Simulation summary

With r2SCAN, Reuss's bound at 300 K, we obtain for LuCOB (space group Cm) a Reuss bulk modulus at 300 K by r2SCAN of 106.9 GPa.

Calculations on AlSbO4 (space group P21/c) with r2SCAN, Reuss's bound at 300 K yield a Reuss bulk modulus at 300 K by r2SCAN of 200.9 GPa.

Calculations on TiIrSbO6 (space group P42nm) with r2SCAN, Reuss's bound at 300 K yield a Reuss bulk modulus at 300 K by r2SCAN of 227.3 GPa.

Calculations on yttrium monoaluminate perovskite with r2SCAN, Reuss's bound at 300 K yield a Reuss bulk modulus at 300 K by r2SCAN of 201.0 GPa. In the lab, it shows a bulk modulus of 192 GPa (isothermal equation of state from diffraction to 8.8 GPa).

With r2SCAN, Reuss's bound at 300 K, we obtain for Hf3Ir4Al (space group P4/mmm) a Reuss bulk modulus at 300 K by r2SCAN of 222.7 GPa.

With r2SCAN, Reuss's bound at 300 K, we obtain for Na5Ca4(AsO4)4F (space group I-4) a Reuss bulk modulus at 300 K by r2SCAN of 65.4 GPa.

Calculations on orthorhombic perovskite strontium zirconium oxide (space group Pnma) with r2SCAN, Reuss's bound at 300 K yield a Reuss bulk modulus at 300 K by r2SCAN of 154.0 GPa. When it is measured, the bulk modulus is 157 GPa (powder, quoted from McKnight et al. and Knight and Bull).

With r2SCAN, Reuss's bound at 300 K, we obtain for V3Cr3GeSi (space group Ia-3) a Reuss bulk modulus at 300 K by r2SCAN of 223.9 GPa.